{"formula": "T-yttrium tantalate", "sg": "I41/a, tetragonal", "xc": "DFT-r2SCAN", "volume [Å³ per atom]": 12.4, "experiment": "YTaO4 (P2/c): volume = 12.25 Å³/atom (diffraction)"}
{"formula": "indium monoselenide", "sg": "R-3m, rhombohedral", "xc": "r2SCAN+D3(BJ)", "volume [Å³ per atom]": 29.7}
{"formula": "La3Pt3P2", "sg": "Cmcm", "xc": "PET-OMAD-S (machine-learned potential)", "volume [Å³ per atom]": 21.9}
{"formula": "Na2Te2AsPO10", "sg": "P1, triclinic", "xc": "DFT-HSE06", "volume [Å³ per atom]": 14.4}
{"formula": "Pd4ZrHf2Si4", "sg": "Immm, orthorhombic", "xc": "DFT-r2SCAN", "volume [Å³ per atom]": 15.9}
{"formula": "Mg3ZnC4N8", "sg": "C2", "xc": "DFT-HSE06", "volume [Å³ per atom]": 13.9}
{"formula": "HfPdNi", "sg": "I4mm", "xc": "PET-OMat-S (machine-learned potential)", "volume [Å³ per atom]": 15.7}
{"formula": "K2SBr5Cl", "sg": "I4mm, tetragonal", "xc": "DFT-HSE06", "volume [Å³ per atom]": 30.8}